{"formula": "MoSn₃S₈", "sg": "R3̄m, No. 166", "case": "-1% biaxial strain parallel to (0001)", "xc": "PBE", "cell volume per atom [Å^3/atom]": 23.7}
{"formula": "rock-salt InSe", "sg": "Fm-3m", "xc": "PET-MAD-S 1.6 (machine-learned potential)", "cell volume per atom [Å^3/atom]": 25.3}
{"formula": "Zn₂SeTe", "sg": "P3m1, No. 156", "xc": "LDA", "cell volume per atom [Å^3/atom]": 24.0}
{"formula": "Pb2FeI6", "sg": "Fm-3m", "xc": "r²SCAN", "cell volume per atom [Å^3/atom]": 33.6}
{"formula": "In2GaAlO6", "sg": "P-6m2", "case": "+0.75% uniaxial strain along [0001]", "xc": "PBEsol", "cell volume per atom [Å^3/atom]": 11.3}
{"formula": "MgZnCl₄", "sg": "P4̄m2, No. 115", "case": "-1% [110] uniaxial strain", "xc": "r2SCAN+D3(BJ)", "cell volume per atom [Å^3/atom]": 24.5}
{"formula": "Cr₂Ge₂O₇", "sg": "C2/m, No. 12", "xc": "PBE+U", "cell volume per atom [Å^3/atom]": 11.9}
{"formula": "TlAlZr₂O₆", "sg": "Amm2, No. 38", "xc": "PBE", "cell volume per atom [Å^3/atom]": 18.6}
{"formula": "Ti4HgPbC2", "sg": "P-6m2", "case": "+0.5% biaxial strain in the (11-20) plane", "xc": "MACE-MPA-0 (machine-learned potential)", "cell volume per atom [Å^3/atom]": 15.5}
{"formula": "NbTiO₄", "sg": "I4̄m2, No. 119", "xc": "SevenNet-0 (machine-learned potential)", "cell volume per atom [Å^3/atom]": 12.7}
{"formula": "Ba2SeS", "sg": "P4/mmm", "xc": "PBEsol", "cell volume per atom [Å^3/atom]": 33.7}
{"formula": "In₃P₂As", "sg": "Imm2, No. 44", "case": "+4.5% [100] uniaxial strain", "xc": "PBE", "cell volume per atom [Å^3/atom]": 28.0}
{"formula": "rock-salt CsCl", "sg": "Fm3̄m, No. 225", "case": "-2% biaxial strain parallel to (001)", "xc": "PBEsol+SOC", "cell volume per atom [Å^3/atom]": 39.4, "measured": "unstrained CsCl (Fm-3m): volume = 43.24 Å³/atom (diffraction)"}
{"formula": "Ca₂NbSnO₆", "sg": "P4/mmm, No. 123", "xc": "LDA", "cell volume per atom [Å^3/atom]": 12.7}
{"formula": "Bi₂Sb₄Se₂Te₇", "sg": "C2/m, No. 12", "case": "+0.8% [010] uniaxial strain", "xc": "LDA", "cell volume per atom [Å^3/atom]": 30.9}
{"formula": "Al3As2Sb", "sg": "P3m1", "case": "-3% biaxial strain in the (11-20) plane", "xc": "PET-OMat-S+D3(BJ) (machine-learned potential)", "cell volume per atom [Å^3/atom]": 23.9}
{"formula": "orthorhombic ZnGeN₂", "case": "+3% biaxial strain parallel to (001)", "xc": "PBE+D3+U", "cell volume per atom [Å^3/atom]": 11.7, "measured": "unstrained ZnGeN2 (Pna21): volume = 11.40 Å³/atom (diffraction)"}
{"formula": "δ-WN", "xc": "PET-OMAD-S (machine-learned potential)", "cell volume per atom [Å^3/atom]": 10.1, "measured": "volume = 10.23 Å³/atom (diffraction)"}
{"formula": "SbSi₂TaO₈", "sg": "I4̄m2, No. 119", "xc": "MACE-MPA-0 (machine-learned potential)", "cell volume per atom [Å^3/atom]": 11.6}
{"formula": "Pb₃Ge₂Sn", "sg": "P3m1, No. 156", "xc": "PBE", "cell volume per atom [Å^3/atom]": 35.6}
{"formula": "KSc₂AgTe₄", "sg": "P2/m, No. 10", "xc": "PET-MAD-S 1.6 (machine-learned potential)", "cell volume per atom [Å^3/atom]": 29.8}
{"formula": "C7Si5", "sg": "P3m1", "xc": "GFN1-xTB (tight binding)", "cell volume per atom [Å^3/atom]": 10.9}
{"formula": "Ba3C", "sg": "P63/mcm", "case": "-0.5% biaxial strain in the (0001) plane", "xc": "PET-OMat-S (machine-learned potential)", "cell volume per atom [Å^3/atom]": 47.2}
{"formula": "SnHfO3", "sg": "I4/m", "xc": "PBEsol", "cell volume per atom [Å^3/atom]": 16.0}